Crystal  Symmetry  Theory  Result  lab value
TlHCO2  Pnna  DFT-HSE06  calculated least direct gap 4.41 eV  -
MgSeO3  R-3, no. 148  HSE06+D3  calculated least direct gap 6.10 eV; density 3.93 g/cm³; energy above competing phases 33 meV/atom  -
Mg2BaSb2  P-3m1, no. 164  DFT-HSE06  calculated least direct gap 2.13 eV; density 4.40 g/cm³; energy above competing phases -111 meV/atom  density 4.47 g/cm³ (Al2CaSi2 type, X-ray density)
InNaI2  R-3m, no. 166  DFT-HSE06  calculated least direct gap 2.84 eV  -
Cd2Rb2O3  C2/m, no. 12  DFT-HSE06  calculated least direct gap 2.15 eV  -
MoMg6H12  R-3, no. 148  DFT-HSE06  calculated least direct gap 2.43 eV  -
V2Li4O5  C2/m, no. 12  DFT-r2SCAN  calculated least direct gap 0.64 eV  -
BiCaLi  Pnma, no. 62  DFT-HSE06  calculated least direct gap 1.09 eV  -
MgPoO3  Pnma  DFT-HSE06  calculated least direct gap 4.29 eV  -
Tl2C2O4  P21/c, no. 14  DFT-HSE06  calculated least direct gap 4.00 eV  -
BiBaKO4  I4mm, no. 107  r²SCAN+rVV10  calculated least direct gap 1.94 eV  -
InCdIO6  P321, no. 150  HSE06+D3  calculated least direct gap 2.53 eV; density 6.68 g/cm³; energy above competing phases 43 meV/atom  -
GaCs3Se3  P21/c, no. 14  DFT-HSE06  calculated least direct gap 3.34 eV  -
ZnSO4  Cmcm  r²SCAN+rVV10  calculated least direct gap 5.03 eV  -
Sr4PtAl6O12  I-43m  DFT-r2SCAN  calculated least direct gap 2.88 eV  -
ordered AlAs0.75P0.25  P3m1, no. 156  DFT-HSE06  calculated least direct gap 2.57 eV  -
ZrScF7  P-421m, no. 113  DFT-r2SCAN  calculated least direct gap 5.94 eV  -
CeSr2O4  Pbam, no. 55  DFT-HSE06  calculated least direct gap 4.27 eV  -
NpO2  Fm-3m, no. 225  DFT-HSE06  calculated least direct gap 2.98 eV; density 11.27 g/cm³  density 11.1 g/cm³ (fluorite)
SnTiY2O7  Imma, no. 74  DFT-r2SCAN  calculated least direct gap 3.58 eV  -
corundum-type Rh2O3  -  DFT-HSE06  calculated least direct gap 2.71 eV  Rh2O3 (III, Pbca): band gap 1.2 eV
ZrK2O3  Cmcm, no. 63  DFT-r2SCAN  calculated least direct gap 4.24 eV  -
AlCaSiN3  Cc, no. 9  DFT-HSE06  calculated least direct gap 4.76 eV  AlCaSiN3 (alloy, Cmc21): band gap 5.0 eV
Rb3BrCl2  P4/mmm, no. 123  r²SCAN+rVV10  calculated least direct gap 5.18 eV  -